formula	symmetry	system	method	remark	result	experimental value
NbS5Se3W3	P3m1, no. 156	-	rev-vdW-DF2	-	formation energy from the elements -0.9 eV/atom	-
TaNb5CN5	P3m1	-	PET-OMAD-S (machine-learned potential)	-	lowest ω_opt(Γ) (< 0 if imaginary) 80.24 cm-1	-
STe2V2	P3m1, no. 156	(0001) in-plane biaxial strain of -2.4%	GGA-PBE	doubtful	D(E) averaged from about 0.4 eV below to about 0.4 eV above EF 0.637 states/eV per atom; maximum local spin moment 0.941 μB; E_strain 18.35 meV atom⁻¹	-
AsBr3Ca3	Pm-3m, no. 221	-	GGA-PBEsol	-	bulk elastic modulus 38 GPa	-
gamma′-CFe4	-	-	GGA-PBE	-	volume 11 Å³/atom	-
BiCl4Li	-	2D sheet	LAK	-	theoretical energy gap 3.4 eV	-
cubic dimagnesium germanide	-	-	GGA-PBEsol	-	Voigt–Reuss–Hill shear modulus 43.36 GPa; Young's modulus E in the Hill approximation 102.2 GPa; elastic constant C11 112.3 GPa; elastic constant C12 23.24 GPa; elastic constant C44 42.58 GPa; ν (Hill average) 0.178	shear modulus 46.8 GPa (Voigt average from measured stiffnesses), C11 118 GPa (single crystal, 298 K, adiabatic), C12 23 GPa (sound velocities), C44 46.5 GPa
SrBaHf2O6	Fm-3m	-	GGA-PBEsol	-	volume 14 Å³/atom	-
magnesium silicon nitride	P-6m2, no. 187	-	r²SCAN	doubtful	formation energy from the elements -0.6 eV/atom	-
GeSiO4	C2	-1% uniaxial strain along [001]	PBE+D3(BJ)	-	average electron effective mass 0.65 m0	-
BiIn3O6	R3, no. 146	(0001) in-plane biaxial strain of -1%	LDA	-	theoretical lowest direct band-gap energy E_dir 2.297 eV	-
diamond cubic Si	Fd-3m	-	MACE-MPA-0 (machine-learned potential)	-	Voigt–Reuss–Hill shear modulus 49.17 GPa; Young's modulus E in the Hill approximation 124.0 GPa; elastic constant C11 127.3 GPa; elastic constant C12 65.85 GPa; elastic constant C44 67.37 GPa; ν (Hill average) 0.261	shear modulus 66.2 GPa, Young's modulus 165 GPa (single crystal, whisker), C11 165.7 GPa (cubic, single crystal), C12 63.9 GPa (cubic, single crystal, 298 K), C44 79.62 GPa (single crystal, 300 K), Poisson's ratio 0.28 (298 K)
GeSiSn	Imma, no. 74	-	RPBE	-	theoretical energy gap 0.0 eV	-
GaP2Y	P3m1, no. 156	-	GGA-PBE	-	theoretical lowest direct band-gap energy E_dir 0.982 eV	-
cubic perovskite BZO	-	starting from the P4mm structure	GGA-PBEsol	-	theoretical energy gap 3.2 eV	band gap 5.3 eV (cubic perovskite)
KLaZr2O6	I-42m	-1.2% biaxial strain in the (001) plane	SevenNet-l3i5 (machine-learned potential)	-	E_strain 3.355 meV atom⁻¹; mean in-plane normal stress in the tension-positive convention -3.161 GPa	-
Ge3Si5Sn4	Cm, no. 8	under an applied pressure of 2 GPa	GGA-PBE	-	volume 27 Å³/atom	-
brunogeierite (iron(II) orthogermanate)	-	-	WC	-	theoretical energy gap 0.0 eV	optical gap 2.3 eV (spinel, single crystal, approximate, optical absorption edge)
MgPt	Pm-3m	-	PET-OMat-S (machine-learned potential)	-	volume 16 Å³/atom	-
SnGeO4	P-3m1	+2% biaxial strain in the (0001) plane, other dimensions held	HSE	-	theoretical lowest direct band-gap energy E_dir 2.610 eV	-
MgO	Fm-3m	-	GGA-PBEsol	-	hole effective mass (harmonic mean over directions) 0.840 m0	-
SrCu2Sb2	P4/nmm	-1% biaxial strain in the (001) plane	rev-vdW-DF2	-	D(E) averaged from about 0.2 eV below to about 0.2 eV above EF 0.306 states/eV per atom; E_strain 0.616 meV atom⁻¹; mean in-plane normal stress in the tension-positive convention -0.820 GPa	-
CdZnS2	P-6m2	-	rVV10	without LO-TO splitting	ω_max(Γ) 306 cm-1	-
CoSb6Te2	P-62m	-	r²SCAN	-	density of states at the Fermi level 0.579 states/eV per atom	-
FeCl3	-	sheet	revTPSS	-	electron affinity (EA) 6.4 eV	-
lutetium scandium oxide	C2/m, no. 12	-	r2SCAN+rVV10	doubtful: it includes the strain energy of another functional's geometry	formation energy from the elements -3.9 eV/atom	-
BaO6PbZr2	Pmm2, no. 25	-	LAK	-	average electron effective mass 0.71 m0	-
β-cobalt monoaluminide	-	-	MEAM (force field)	-	volume 12 Å³/atom	-
NbO4Sb	Cmmm, no. 65	-	GGA-PBEsol	-	hole effective mass (harmonic mean over directions) 0.982 m0	-
N4Nb2TaZr	R-3m, no. 166	-	GGA-PBE	-	theoretical energy gap 0.0 eV	-
ordered Mg2AsBr0.5Cl0.5	P2/m, no. 10	-	r²SCAN	doubtful: it includes the strain energy of another functional's geometry	formation energy from the elements -1.1 eV/atom	-
CCaNa4S	P-6m2, no. 187	-	WC	doubtful	D(E) averaged from about 0.2 eV below to about 0.2 eV above EF 0.124 states/eV per atom	-